1. CsCl-type CsBr: BEEF-vdW aggregate shear modulus 6.18 GPa, isotropic modulus of elasticity E 15.6 GPa, Poisson's ratio of a randomly oriented polycrystal 0.263, elastic tensor component C11 25.2 GPa, elastic tensor component C12 3.9 GPa, elastic tensor component C13 3.9 GPa; vs measured: shear modulus = 8.8 GPa (cubic, polycrystal, 293 K), Young's modulus = 22.4 GPa (polycrystal, 293 K, Hill average computed from single-crystal elastic constants), Poisson's ratio = 0.263 (CsCl type, single crystal, 286 K, Hill average of single-crystal constants, ultrasonic pulse), C11 = 31.37 GPa (single crystal, 220 K), C12 = 8.4 GPa (CsCl structure, single crystal, 298 K, adiabatic, ultrasonic)
2. C1 Ni1 O3 [R-3c]: r2SCAN+D4 calculated smallest direct gap 3.08 eV
3. rocksalt NaCl: r2SCANh (remark: without LO-TO splitting) ω_max(Γ) 173 cm-1; vs measured: NaCl (Fm-3m): highest zone-centre phonon = 164 cm⁻¹ (film, far-infrared transmission)
4. Cu1 La1 O1 S1 [P4/nmm]: vdW-DF2 atomic volume 18.6 Å³ per atom; vs measured: volume = 17.00 Å³/atom (diffraction)
5. C15 ZrZn2 [Fd-3m]: rev-vdW-DF2 site-resolved spin magnetic moment of Zr 0.49 μB
6. CsCl-type TlCl: optB86b-vdW formation enthalpy -1.14 eV/atom; vs measured: formation enthalpy = -48.6 kcal/mol (298 K)
7. cubic AlSb: optB88-vdW calculated band gap Eg 1.26 eV; vs measured: band gap = 1.6 eV
8. tetragonal scheelite BiVO4: PBE0 formation enthalpy -1.97 eV/atom